Computed values

1. trigonal ordered In<sub>0.5</sub>Ga<sub>0.5</sub>S<sub>0.125</sub>Se<sub>0.875</sub> [P3m1], at 2 gigapascals: PBE+D3(BJ) theoretical E<sub>gap</sub> 0.49 eV
2. trigonal Sc<sub>5</sub>AlN<sub>6</sub> [P31m]: r2SCAN theoretical E<sub>gap</sub> 1.11 eV
3. trigonal CdHgZnS<sub>3</sub> [P3m1]: HSE06 theoretical E<sub>gap</sub> 1.61 eV
4. WTiS<sub>3</sub>Se, atomically thin sheet: PBEsol theoretical E<sub>gap</sub> 0.00 eV
5. hexagonal LaIn<sub>2</sub>Bi<sub>2</sub>As [P-6m2], at 1 gigapascals: TPSS theoretical E<sub>gap</sub> 0.00 eV
6. rhombohedral ordered Zr<sub>0.8</sub>Ti<sub>0.2</sub>O<sub>2</sub> [R-3m]: B3LYP+D3(BJ)-ATM theoretical E<sub>gap</sub> 3.93 eV [observed: Zr0.8Ti0.2O2 (alloy, tetragonal, P42/nmc): band gap 3.68 eV (film, photocurrent spectroscopy)]
7. hexagonal silicon diphosphate [P6<sub>3</sub>/m]: HSE06@PBE theoretical E<sub>gap</sub> 8.13 eV
8. rhombohedral ordered NiSi<sub>0.25</sub>Ge<sub>0.75</sub> [R3]: r2SCAN theoretical E<sub>gap</sub> 0.00 eV
9. trigonal GeBiSb<sub>3</sub>Te<sub>7</sub> [P3m1], (0001) in-plane biaxial strain of +1.5%: PBE0@PBE (remark: doubtful: the step to a band edge, which was taken from another method's bands, may not hold here) theoretical E<sub>gap</sub> 0.71 eV
10. monoclinic Hf<sub>4</sub>Cr<sub>3</sub>N<sub>7</sub> [C2/m]: HSE03 theoretical E<sub>gap</sub> 0.00 eV
11. tetragonal TaSe<sub>4</sub> [P4/mcc]: TPSS theoretical E<sub>gap</sub> 0.00 eV
12. trigonal BeZnS<sub>2</sub> [P3m1], (0001) in-plane biaxial strain of -3%: PBEsol theoretical E<sub>gap</sub> 2.67 eV
13. trigonal KCdLuH<sub>6</sub> [P3m1]: PBE+D4 theoretical E<sub>gap</sub> 0.82 eV
14. GeBiSbS4 [I-4m2], at 2 GPa: PBEsol theoretical E<sub>gap</sub> 0.00 eV
15. Ag2Ga2SeSTe2, free-standing 2D crystal, on the lattice of In2Ga2SeSTe2: PBEsol+D3(BJ) (remark: doubtful: the gap is so narrow that the bands may be crossed or inverted) theoretical E<sub>gap</sub> 0.07 eV
16. tetragonal ordered HgS<sub>0.5</sub>Se<sub>0.5</sub> [P-4m2], cell parameters taken from Cd<sub>2</sub>SSe: HSEsol theoretical E<sub>gap</sub> 0.00 eV
17. Mo2NbReS8 [Imm2], +1.5% biaxial strain in the (010) plane: LDA theoretical E<sub>gap</sub> 0.46 eV
18. orthorhombic ordered Ga<sub>0.75</sub>Al<sub>0.25</sub>P<sub>0.75</sub>Sb<sub>0.25</sub> [Pmm2]: HSEsol theoretical E<sub>gap</sub> 1.42 eV
19. ZrHfSe4 [P-3m1]: PBE theoretical E<sub>gap</sub> 0.16 eV
20. monoclinic ordered Si<sub>2.5</sub>Ge<sub>0.5</sub>P<sub>4</sub> [Pm], (010) in-plane biaxial strain of +3%, no out-of-plane cell relaxation: r2SCAN theoretical E<sub>gap</sub> 0.00 eV
21. pyrite-type ruthenium diselenide: HSE06 theoretical E<sub>gap</sub> 1.11 eV [observed: optical gap 1.0 eV (298 K)]
22. In2NSb [P-4m2]: r2SCAN theoretical E<sub>gap</sub> 0.00 eV
23. Fe2CoNi [P4/mmm], +1% biaxial strain in the (001) plane: PW91 theoretical E<sub>gap</sub> 0.00 eV
24. hexagonal Nb<sub>2</sub>CPb [P6<sub>3</sub>/mmc]: LAK theoretical E<sub>gap</sub> 0.00 eV
25. rhombohedral barium metatitanate, uniaxial strain ∥ [0001]: -1.6%: PBE theoretical E<sub>gap</sub> 2.50 eV [observed: BaTiO3 (P4mm): band gap 3.3 eV (n-type)]
26. SbGaP2 [P3m1], at 6 GPa: LDA theoretical E<sub>gap</sub> 0.00 eV
27. trigonal ordered Cd<sub>0.5</sub>Zn<sub>0.5</sub>S [P3m1]: HSE06 theoretical E<sub>gap</sub> 2.44 eV
28. trigonal InGa<sub>2</sub>Al<sub>3</sub>N<sub>6</sub> [P3m1], (10-10) in-plane biaxial strain of -1.6%: PBE0 theoretical E<sub>gap</sub> 3.20 eV
29. tetragonal ordered W<sub>0.5</sub>Mo<sub>0.5</sub>O<sub>3</sub> [P4/mmm]: r2SCAN theoretical E<sub>gap</sub> 0.20 eV
30. rhombohedral ordered Mg<sub>0.5</sub>Cd<sub>0.5</sub>Si<sub>0.5</sub>Ge<sub>0.5</sub>O<sub>3</sub> [R3]: PBE0@PBE theoretical E<sub>gap</sub> 5.27 eV
31. tetragonal WPt [P4/mmm]: PBE theoretical E<sub>gap</sub> 0.00 eV
32. monoclinic Mg<sub>2</sub>C<sub>2</sub>O<sub>3</sub>Te<sub>3</sub> [C2]: r2SCAN theoretical E<sub>gap</sub> 1.50 eV